Compound, Space group, Case, Theory, Remark, Result, measured
TlMnF3, Pm-3m, -, GGA-PBEsol, not the ground state, average volume per atom 15 Å³/atom, -
AlAs2In7P6, "Pm, no. 6", -, MACE-MPA-0+D3(BJ) (machine-learned potential), -, bulk modulus 71 GPa, -
Ba2O6SnTi, "P4/mmm, no. 123", (001) in-plane biaxial strain of -3%, rigid-ion Morse (force field), -, average volume per atom 13 Å³/atom, -
cubic barium stannate, "Pm-3m, no. 221", (110) in-plane biaxial strain of -1.2%, GGA-PBE, -, average volume per atom 14 Å³/atom, unstrained BaSnO3 (Pm-3m): volume = 13.87 Å³/atom (diffraction)